Computed values

GaB3N3As (space group Cm, No. 8) by BLYP → calculated lowest direct bandgap 0.774 eV
iron cobalt lead carbide Fe3Co3Pb2C2 (space group Pmmm, No. 47), under biaxial strain of +1.5% in the (100) plane, other dimensions fixed by PBEsol → magnetic moment per atom 0.7 μB/atom
PtCoGeSi (space group Pmc21) by MACE-MPA-0 (machine-learned potential) → bulk modulus B 175 GPa
YScTaNbO8 (space group P2), -3.6% uniaxial strain along [001] by LAK → conduction-band effective mass 2.19 m0
Si5GeP8 (space group Cc, No. 9) by PBEsol → calculated lowest direct bandgap 0.531 eV
niobium tungsten oxide Nb3WO8 (space group C2/m, No. 12), -0.75% (001) biaxial strain by r2SCAN+D3(BJ)-ATM → calculated energy gap 0.0 eV
hafnium zirconium oxide Hf3ZrO8 (space group P1, No. 1) by SevenNet-l3i5 (machine-learned potential) → bulk modulus B 191 GPa
lead silicide PbSi7 (space group I-42m, No. 121) by PET-MAD-S 1.6 (machine-learned potential) → V/N 22 Å³ per atom
Al3PAs2 (space group I-4m2, No. 119) by PBE → bulk modulus B 72 GPa
NaCl-type tin monoselenide by r2SCAN+SOC → V/N 27 Å³ per atom [expt.: volume 27.27 Å³/atom (diffraction)]
strontium calcium manganese oxide Sr2Ca2Mn9O17 (space group C2, No. 5) by PBE+U → magnetic moment per atom 1.2 μB/atom
GeSnO4 (space group P2_1/c, No. 14), -0.8% (001) biaxial strain by PBE → longest Sn–neighbour distance in the first coordination sphere 2.090 angstrom, perpendicular strain ε⊥ along the (001) normal 0.575 %
Ga3PAs2 (space group Cc, No. 9), +0.75% (010) biaxial strain by GLLB-SC → direction-averaged hole mass mh (harmonic mean) 0.181 m0
intermetallic Pt3Hg3ZnSn (space group Pmm2, No. 25) by LDA → E_form -0.1 eV atom⁻¹
SnSi4C5 (space group P3m1, No. 156), +4.5% strain along the [11-20] axis, no transverse cell relaxation by HSE06@PBE → calculated lowest direct bandgap 3.440 eV
lanthanum silver titanium oxide La2Ag2Ti3O10 (space group I4/mmm, No. 139), at a pressure of 7.5 GPa by PET-OMat-S (machine-learned potential) → V/N 12 Å³ per atom [expt.: La2Ag2Ti3O10 (I4/mmm) at ambient pressure: volume 12.43 Å³/atom (diffraction)]